YNi(SO4)(OH)3 (Pnma): theory against experiment

Volume. Calculations give 10 Å³/atom with r²SCAN+U. Experiment gives 10.02 Å³/atom (293 K, diffraction).